Simulation summary

Compound & Space group & Case & experiment & Theory & Remark & Result \\
\hline
ZnInF6 & R-3 & +1.2% uniaxial strain along [0001] & - & DFT-r2SCAN & - & lattice constant a 5.068 Å; lattice constant c 14.17 Å; density 4.651 g/cm³; mean distance to the nearest neighbour 1.957 Å; shortest distance from In to its first shell of neighbours 2.076 Å; longest distance from In to its first shell of neighbours 2.076 Å \\
CTe2 & Pbcn & at 0.5 GPa & - & r²SCAN+D3(BJ) & - & calculated band gap 0.8 eV \\
PbLaBiZrO6 & R3 & - & - & DFT-PBEsol & - & calculated band gap 2.5 eV \\
MoRu8 & I4/mmm & - & - & rev-vdW-DF2 & - & calculated band gap 0.0 eV \\
In2AlAs3 & I4/mmm & - & - & r²SCAN-L & - & volume 22 Å³/atom \\
CoNi3Al4 & Pmmm & - & - & AM05 & - & density of states within about 0.2 eV of the Fermi level 0.489 states/eV per atom \\
cubic antiperovskite Ba3SnO & - & - & volume = 32.34 Å³/atom (diffraction) & DFT-PBEsol & - & volume 31 Å³/atom \\
R-phase NiTi & P-3 & (0001) plane strained biaxially by +1% & - & MEAM (force field) & doubtful & energy relative to the unstrained cell 2.144 meV/atom; mean in-plane stress, positive in tension 2.542 GPa \\
HfSn4Se10 & P-3m1 & -0.5% biaxial strain in the (0001) plane & - & rev-vdW-DF2 & - & volume 26 Å³/atom \\
Sr2LuSbO6 & C2/m & - & - & PBE0 & - & calculated band gap 6.2 eV \\
InGa3P2Sb2 & Cmm2 & P1-type ordering & - & SCAN0 & - & calculated band gap 1.3 eV \\
Cr4BC & I422 & - & - & AM05 & - & density of states within about 0.2 eV of the Fermi level 0.843 states/eV per atom \\